Q: What does r2SCAN+rVV10 give for HeAs2Se3 [Pmn2_1] (remark: without LO-TO splitting)?
A: The highest zone-center phonon frequency is 286 cm⁻¹.

Q: What does r2SCAN+rVV10 give for NaB2F7 [Cmcm]?
A: The net magnetic moment is 0.0 μB per atom.

Task: estimate the r²SCAN result for NiZr6Te2 [P-62m].
Answer: phonon-limited resistivity at 300 K along the best direction in r2SCAN 16.48 μΩ cm

Q: What does r2SCAN+rVV10 give for VNa2O2N [C2/c]?
A: The net magnetic moment is 0.0 μB per atom.

Task: estimate the PBEsol result for O3-RhNaO2 [R-3m] (temperature: 300).
Answer: lattice thermal conductivity in its best direction at 300 K by the Boltzmann equation in PBEsol 48.53 W/(m K), lattice thermal conductivity in PBEsol at 300 K in the worst direction 7.60 W/(m K), ratio of the lattice thermal conductivity in PBEsol at 300 K in the best direction to that in the worst 6.4, mean lattice thermal conductivity with one isotope of each element at 300 K by the Boltzmann equation in PBEsol 34.92 W/(m K), mean width of the phonons, as a share of their frequency, at 300 K by the Boltzmann equation in PBEsol 1.0 % and free path beyond which half of the heat is carried at 300 K by the Boltzmann equation in PBEsol 63.6 nm

Task: estimate the HSE06 result for LuNO2Cl2 [P-1].
Answer: calculated band gap 4.2 eV

Task: estimate the r2SCAN, of the electrons alone, at long wavelengths result for KNaAl2O7B2 [C2].
Answer: refractive index 1.526 and birefringence 0.072

Task: estimate the r2SCAN+rVV10 result for CaSrAs2O7 [C2].
Answer: net magnetic moment 0.0 μB per atom

Task: estimate the r2SCAN+rVV10 result for TlCs2SbI6 [R-3].
Answer: density 4.76 g/cm³, energy above competing phases 33 meV/atom and cohesive energy 2.56 eV/atom

Q: What does r²SCAN give for ScLiS2 [R-3m]?
A: The static dielectric constant is 19.

Task: estimate the r²SCAN result for TlKCl2 [Fm-3m].
Answer: formation energy -1.7 eV per atom

Q: What does PBEsol give for ZnPdNa2H6 [Fm-3m]?
A: The volume is 9 Å³ per atom.

Task: estimate the r²SCAN result for Si2P4O3F2 [C2].
Answer: net magnetic moment 0.0 μB per atom

Q: What does PBEsol give for LiNiSb [P63/mmc]?
A: The formation energy is -0.4 eV per atom.

Q: What does PBE give for LiNi3H4 [Pm-3m]?
A: The lowest optical vibration at Γ is 170 cm⁻¹ and the highest vibration at Γ, without the longitudinal shift is 1182 cm⁻¹.

Q: What does HSE06+D3 give for NaCdSb [Pnma]?
A: The calculated least direct gap is 0.52 eV, the density is 5.69 g/cm³ and the energy above competing phases is 19 meV/atom.

Q: What does HSE06 give for Nb2Na2O5F2 [I4_1md]?
A: The calculated least direct gap is 4.90 eV.

Task: estimate the derived from perturbation theory for the dielectric response (r2SCAN) result for ZrBa2SeS3 [Immm].
Answer: largest principal refractive index 2.66 and largest principal Born charge of Zr 8.23 e

Task: estimate the r2SCAN+rVV10, averaged at 300 K result for γ-InSe [R3m].
Answer: mean hole mass 0.30 mₑ
In experiments on it, the hole mass is 0.17 m_e (γ, along c, photoluminescence).

Task: estimate the r²SCAN result for rock-salt tantalum carbide.
Answer: phonon-limited resistivity at 300 K along the best direction in r2SCAN 19.22 μΩ cm, ratio of the highest to the lowest resistivity by direction in r2SCAN 1, phonon-limited resistivity at 77 K by Ziman's formula in r2SCAN 3.17 μΩ cm, rise of the phonon-limited resistivity with temperature at 300 K 0.39 % per K, Drude lifetime of the electrons at 300 K in r2SCAN 3.6 fs and plasma energy in r2SCAN 8.44 eV
When it is measured, the plasma energy is 7.9 eV (fit to optical phase data).

Task: estimate the r²SCAN result for Ni2LaN2 [I-4m2].
Answer: density 6.52 g/cm³, energy above competing phases 183 meV/atom, cohesive energy 5.00 eV/atom and states at Fermi level 0.59 per eV per atom

Q: What does PBE give for Cu2ScLi [Fm-3m]?
A: The formation energy is -0.1 eV per atom.

Task: estimate the r²SCAN result for Ga3Pt2Dy [P6/mmm].
Answer: shear modulus 60 GPa and Young's modulus 158 GPa

Q: What does PBEsol give for BaMgIn3 [I-4m2] (wavelength: 250, thickness: 10)?
A: The least plasma energy over polarisations is 2.86 eV, the ratio of the second-greatest to the greatest of the three principal plasma energies is 1, the reflectance at 250 nm is 66 %, the plasmonic quality −ε1/ε2 at 250 nm is 1.44, the lightness L* is 81 and the redness a* is 0.00.